We ran DD-r²SCANH with spin-orbit coupling on rhombohedral BiSr₂SbO₆ in R3̄ and found that its calculated band gap is 3.81 eV.
When hexagonal SnPd₂Po in P6̄m2 is calculated with r2SCAN meta-GGA, the calculated band gap is 0.00 eV.
We ran r²SCAN+rVV10 on monoclinic Bi₂Rb₄O₅ in P2₁/m and found that its calculated band gap is 2.57 eV.
We ran HSE06+D3 on trigonal CdS in P3m1 and found that its calculated band gap is 2.03 eV. Experiment gives CdS (wurtzite, P63mc) a band gap of 2.41 eV (direct).
We ran HSE06 hybrid DFT on orthorhombic NaGeNSe in Pca2₁ and found that its calculated band gap is 2.35 eV.
When zinc-blende GaAs in F-43m is calculated with HSE06 hybrid DFT, the calculated band gap is 1.45 eV. In the lab, it shows a band gap of 1.42 eV (cubic, direct).
We ran HSE06 hybrid DFT on orthorhombic ScSbO₄ in Cmmm and found that its calculated band gap is 3.54 eV.
We ran HSE06 hybrid DFT on triclinic S₃O₈ in P1 and found that its calculated band gap is 6.38 eV.
We ran HSE06 hybrid DFT on monoclinic NbO₂Cl in P2₁/m and found that its calculated band gap is 3.43 eV.
When orthorhombic CsIO₂ in Amm2 is calculated with r²SCAN+rVV10, the calculated band gap is 0.88 eV.
We ran HSE06 hybrid DFT on TlErP2Se6 in P21 (remark: 4f levels left out) and found that its calculated band gap is 2.06 eV. Experiment gives it a band gap of 2.13 eV (powder, diffuse reflectance).
We ran r2SCAN meta-GGA on rhombohedral Zn₁₄Rh₃Y₂ in R3̄m and found that its calculated band gap is 0.00 eV.
We ran HSE06 hybrid DFT on tetragonal CaCl₂ in I4/m and found that its calculated band gap is 7.14 eV. In the lab, CaCl2 (Pnnm) shows a band gap of 10.5 eV (single crystal, XPS and quantum yield).
We ran HSE06 hybrid DFT on orthorhombic LuSI in Pmmn and found that its calculated band gap is 3.56 eV.
We ran r2SCAN meta-GGA on BaTaMoP2 in I-4m2 and found that its calculated band gap is 0.00 eV.
We ran HSE06 hybrid DFT on orthorhombic HfInF₇ in Cmcm and found that its calculated band gap is 7.39 eV.
When trigonal CdTl₂As₂Te₅ in P3m1 is calculated with r²SCANh, the calculated band gap is 0.56 eV.
When tetragonal Li₅OBr₃ in P4/mmm is calculated with r2SCAN meta-GGA, the calculated band gap is 4.43 eV.
We ran HSE06 hybrid DFT on monoclinic WY₂O₆ and found that its calculated band gap is 4.86 eV.
When rhombohedral Th₂Na₂P₃F in R3m is calculated with GW (G0W0@r²SCAN), the calculated band gap is 1.73 eV.
When SrLaScO4 in Cmcm is calculated with HSE06 hybrid DFT, the calculated band gap is 3.21 eV.
When RbPd2Sb2 in C2/m is calculated with r2SCAN meta-GGA, the calculated band gap is 0.00 eV.
We ran HSE06 hybrid DFT on cubic HfTl₂Cl₆ in Fm3̄m and found that its calculated band gap is 5.16 eV.
When rhombohedral BeLiF₃ in R3c is calculated with HSE06 hybrid DFT, the calculated band gap is 10.00 eV.
We ran HSE06 hybrid DFT on Cd2SnSe4 in I-4 and found that its calculated band gap is 1.71 eV.
We ran r²SCAN+rVV10 on antifluorite Rb₂O in Fm3̄m and found that its calculated band gap is 1.78 eV.
We ran r2SCAN meta-GGA on MgV5H6 in C2/m and found that its calculated band gap is 0.00 eV.
When orthorhombic CsBr₂Cl in Pmc2₁ is calculated with evGW0, the calculated band gap is 4.91 eV.
When tetragonal RbSH in P4/nmm is calculated with DD-RSH-CAM with spin-orbit coupling, the calculated band gap is 5.65 eV.
We ran an optimally tuned hybrid with spin-orbit coupling on hexagonal MoZnN₂ in P6₃/mmc and found that its calculated band gap is 0.87 eV.
We ran r2SCAN meta-GGA on hexagonal PbHgCa in P6₃mc and found that its calculated band gap is 0.00 eV.
When orthorhombic TiBeO₃ in Cmcm is calculated with HSE06 hybrid DFT, the calculated band gap is 3.86 eV.